MgZnO2 (P-4m2, tetragonal) by HSE06 -> calculated E_gap 3.68 eV [experiment: MgZnO2 (alloy, P63mc): band gap 4.5 eV (film)]
In2O3, thin film exposing the (0001) face, approx. thickness 10 Å, Y instead of the outermost In by PBE0@PBE -> calculated E_gap 3.92 eV
hexagonal-diamond Ge (P63/mmc) by HSE06 -> calculated E_gap 0.43 eV
In2GaAs3(11-20) surface (P3m1, trigonal), 6.3 Å thin film by HSEsol -> calculated E_gap 0.87 eV
B2NP (P3m1), (11-20) surface, 7.2 Å film by HSE06@PBE -> calculated E_gap 1.83 eV
wurtzite SnC(11-20) surface (P6_3mc, hexagonal), H-capped slab of thickness 7.1 Å by HSE06@PBE -> calculated E_gap 3.48 eV
rock-salt CaO(001) surface, 9.7 Å thin film by HSE06@PBE -> calculated E_gap 4.27 eV [experiment: bulk CaO (Fm-3m): band gap 7.03 eV]
InGaAl2O6 (Cm, monoclinic) by HSE06@PBE -> calculated E_gap 4.38 eV